Simulation summary

LDA gives CuI (Fm$\bar{3}$m) a heat of formation of -0.20 eV per atom. When CuI (marshite, F-43m) is measured, the formation enthalpy is -67.8 kJ/mol (298 K).

PBEsol gives GeSi$_4$Sn (Cm) a heat of formation of 0.16 eV per atom.

PBE+U gives Li$_2$MnO$_4$Pt (P2/c) a heat of formation of -1.76 eV per atom.

PET-OMat-S (machine-learned potential) predicts that BSiSnZr$_6$ (P$\bar{6}$2c) has a heat of formation of -0.52 eV per atom.

r2SCAN predicts that TiCu (P3m1) (remark: doubtful: it includes the strain energy of another functional's geometry) has a heat of formation of 0.13 eV per atom. When TiCu (P4/nmm) is measured, the formation enthalpy is -22.2 kJ/mol (powder, calorimetry).

PET-OMat-S+D3(BJ) (machine-learned potential) predicts that N$_5$Sc$_3$Y$_2$ (I4/mmm) has a heat of formation of -1.98 eV per atom.

PBE gives Mn20Ni3C6 (R3m) a heat of formation of -0.03 eV per atom.

revPBE predicts that BaBi$_4$Mg$_4$Sr (P$\bar{3}$m1) (remark: doubtful: it includes the strain energy of another functional's geometry) has a heat of formation of -0.61 eV per atom.